{"formula": "tetragonal SrAg2Si2", "sg": "I4/mmm", "xc": "r2SCAN", "thermal expansion coefficient along the a axis at room temperature [×10⁻⁶ K⁻¹]": 22.0, "linear thermal expansion coefficient αb at room temperature [×10⁻⁶ K⁻¹]": 22.0, "coefficient of thermal expansion (CTE) in the c direction at room temperature [×10⁻⁶ K⁻¹]": 6.5}
{"formula": "rhombohedral RbNdS2", "sg": "R-3m", "case": "T = 600 K", "xc": "r2SCAN+rVV10", "a-axis lattice thermal conductivity of a single 100 nm grain [W/mK]": 1.7, "phonon thermal conductivity in the b direction inside one 100 nm grain [W/mK]": 1.7, "single-grain lattice thermal conductivity κl (c axis, 100 nm grain) [W/mK]": 0.97}
{"formula": "hexagonal KAs4O6Br", "sg": "P6/mmm", "case": "n-type carriers", "xc": "HSE06+SOC", "S at carrier concentration 1e+18 cm⁻³ and T = 600 K [uV/K]": -702, "S at carrier concentration 1e+19 cm⁻³ and T = 600 K [uV/K]": -504, "S at carrier concentration 1e+20 cm⁻³ and T = 600 K [uV/K]": -310, "S at carrier concentration 1e+21 cm⁻³ and T = 600 K [uV/K]": -137}
{"formula": "Sr8N4S", "sg": "F-43m", "case": "at 300 K", "xc": "r2SCAN+rVV10", "median phonon MFP for thermal transport [nm]": 25, "median group velocity vg of the heat carriers [km s⁻¹]": 2.4, "median relaxation time of heat-carrying phonons [ps]": 11}
{"formula": "monoclinic Sc2Ti2O7", "sg": "C2/m", "case": "T = 600 K", "xc": "r2SCAN", "frequency at which the normalised accumulated lattice thermal conductivity reaches 50% [cm^-1]": 76, "frequency at which the normalised accumulated lattice thermal conductivity reaches 90% [cm^-1]": 376}
{"formula": "rhombohedral LiPF6 (lithium hexafluorophosphate)", "sg": "R-3", "case": "n-type carriers", "xc": "HSE06+SOC", "S at carrier concentration 1e+18 cm⁻³ and T = 900 K [uV/K]": -599, "S at carrier concentration 1e+19 cm⁻³ and T = 900 K [uV/K]": -402, "S at carrier concentration 1e+20 cm⁻³ and T = 900 K [uV/K]": -211, "S at carrier concentration 1e+21 cm⁻³ and T = 900 K [uV/K]": -68}
{"formula": "orthorhombic FeS (iron(II) sulfide)", "sg": "Cmme", "case": "T = 600 K", "xc": "r2SCAN+rVV10", "median speed of the phonons responsible for heat conduction along the hardest heat-flow direction [km s⁻¹]": 1.3, "τ_median of heat carriers along the axis of smallest κ [ps]": 23}
{"formula": "Li4Be3(PO4)3Cl", "sg": "P-43n", "xc": "r2SCAN", "average volume per atom [Å³ per atom]": 11.2, "measured": "volume 11.24 Å³/atom (298 K, diffraction)"}
{"formula": "tetragonal AgZn2InTe4", "sg": "I-42m", "case": "n-type carriers", "xc": "r2SCAN+SOC", "maximum PF/τ at 600 K with a Seebeck coefficient of at least 100 μV/K in magnitude [×10¹⁰ W/(m K² s)]": 3.1}
{"formula": "Ca2BiCrO6", "sg": "P21/m", "xc": "r2SCAN+U", "rms displacement of Cr along the a axis at 298 K [Å]": 0.060, "√⟨u_b²⟩ of Cr at 298 K [Å]": 0.065, "√⟨u_c²⟩ of Cr at 298 K [Å]": 0.059, "rms displacement of O along the a axis at 298 K [Å]": 0.083, "√⟨u_b²⟩ of O at 298 K [Å]": 0.091, "√⟨u_c²⟩ of O at 298 K [Å]": 0.083}
{"formula": "monoclinic Ag2CdP2S6", "sg": "C2/c", "xc": "r2SCAN+rVV10", "F_vib including zero-point energy at 50 K [meV per atom]": 42, "F_vib including zero-point energy at 100 K [meV per atom]": 38, "F_vib including zero-point energy at 200 K [meV per atom]": 19, "F_vib including zero-point energy at 298 K [meV per atom]": -9, "F_vib including zero-point energy at 600 K [meV per atom]": -136, "F_vib including zero-point energy at 1000 K [meV per atom]": -362}
{"formula": "hexagonal La4MnOSe6", "sg": "P6_3mc", "case": "T = 300 K", "xc": "r2SCAN", "median phonon MFP for thermal transport [nm]": 6.4, "median group velocity vg of the heat carriers [km s⁻¹]": 1.5, "median relaxation time of heat-carrying phonons [ps]": 4.0}
{"formula": "Sc2Te3", "sg": "R-3", "xc": "r2SCAN and r2SCAN+rVV10", "highest polar longitudinal optical phonon frequency [cm^-1]": 281}
{"formula": "MnZr(AsO4)2", "sg": "I-4m2", "xc": "r2SCAN+U", "computed min. direct gap [eV]": 3.23}
{"formula": "tetragonal AgBiMo2O8", "sg": "I-4", "case": "hole-type charge carriers", "xc": "r2SCAN+SOC", "remark": "The holes are so heavy that they may hop rather than move in bands, which the calculation assumes", "maximum S²σ/τ at room temperature [×10¹⁰ W/(m K² s)]": 8.5, "maximum S²σ/τ at 600 K [×10¹⁰ W/(m K² s)]": 11, "maximum S²σ/τ at 900 K [×10¹⁰ W/(m K² s)]": 11}
{"formula": "cubic germanium telluride", "sg": "Fm-3m", "case": "hole-type charge carriers", "xc": "r2SCAN+SOC", "remark": "The undoped crystal's own electrons and holes change the coefficient by 10 μV/K or more up to 10¹⁸ per cm³ at 300 K, up to 10¹⁹ at 600 K and up to 10²⁰ at 900 K, and the second set's often at heavier doping and lower temperature too. Those values hang on the gap, and on giving electrons and holes the same relaxation time. r2SCAN can close a real gap. HSE06 gives these bands a gap of 0.29 eV", "S at carrier concentration 1e+18 cm⁻³ and T = 600 K [uV/K]": 77, "S at carrier concentration 1e+19 cm⁻³ and T = 600 K [uV/K]": 143, "S at carrier concentration 1e+20 cm⁻³ and T = 600 K [uV/K]": 182, "S at carrier concentration 1e+21 cm⁻³ and T = 600 K [uV/K]": 74}